Simulation summary

We ran hybrid DFT (HSE06) on Ba2SrLu4O9 (R32) (at a pressure of 5 GPa) and found that its calculated direct band gap is 4.761 eV.
We ran TM on Mg3Zn2CdSe3Te3 (Cm) (remark: doubtful: it includes the strain energy of another functional's geometry) and found that its E_f is -0.8 eV/atom.
We ran HSE06+D3 on C2H8FN4O4P (Cc) (under uniaxial strain of -0.5% in the [001] direction) and found that its unit-cell edge length a is 6.557 angstrom, its unit-cell edge length b is 6.969 angstrom, its c-axis length is 16.25 angstrom, its ρ_calc is 1.822 g/cc, its nearest-neighbor distance averaged over all atoms is 1.151 angstrom and its shortest bond length from F to its first coordination sphere is 1.572 angstrom. In experiments on C2H8FN4O4P (Cc), a = 6.657, b = 6.995, c = 16.288 Å (single crystal, 119.8 K, single-crystal X-ray diffraction, on the paper's own axes).
When MgPtPd2 (P4/mmm) is calculated with DFT (PBEsol), the cell volume per atom is 15 Å³ per atom.
We ran DFT (PBEsol) on CaZrO3 (P4/mbm) (remark: without LO-TO splitting) and found that its highest phonon wavenumber at q = 0 (without LO–TO splitting) is 755 cm^-1.
We ran r2SCAN+D3(BJ) on C20H20F6O4PS12 (P-1) (remark: doubtful: two programs disagree under rVV10) and found that its unit-cell edge length a is 5.680 angstrom. In experiments on it, a = 5.781, b = 9.22, c = 15.784 Å (single crystal, 293 K, single-crystal X-ray diffraction, on the paper's own axes).
We ran DFT (r2SCAN) on InCuS2 (R-3m) and found that its E_f is -0.5 eV/atom. Experiment gives InCuS2 (I-42d) a formation enthalpy of -221.7 kJ/mol.
When Ta3W2Ni (Cmmm) is calculated with MACE-MPA-0 (machine-learned potential), the minimum optical phonon frequency ω_min at the Γ point (imaginary modes negative) is 75.73 cm^-1.
When CuAl3P2S2 (P-4m2) is calculated with MACE-MPA-0 (machine-learned potential), the E_f is -0.7 eV/atom.
When Y2NiAl4Si2 (I4/mmm) is calculated with DFT (r2SCAN), the E_f is -0.7 eV/atom.
We ran DFT (r2SCAN) on AcMnTeO6 (P312) and found that its unit-cell edge length a is 5.237 angstrom, its c-axis length is 5.363 angstrom, its ρ_calc is 6.591 g/cc and its nearest-neighbor distance averaged over all atoms is 2.005 angstrom.
When Rb2AgP (Cmcm) is calculated with MS-PBEl, the me* is 0.42 m_e.
We ran DFT (r2SCAN) on TaNb3As2P2 (Cm) ((001) biaxial strain, ε = +0.75%) and found that its strain energy is 1.615 meV atom⁻¹ and its average of the two in-plane principal stresses (tension taken as positive) is 2.171 GPa.
When V6CuTeSe (P-6) is calculated with HISS+SOC, the density of states within about 0.2 eV of the Fermi energy is 0.321 states/eV per atom.
We ran hybrid DFT (HSE06) on Sc8ZrP6 (R-3) (at a pressure of 1.5 GPa) and found that its cell volume per atom is 20 Å³ per atom.
We ran r2SCAN-L on Cu7Sb (Fm-3m) and found that its E_f is 0.1 eV/atom.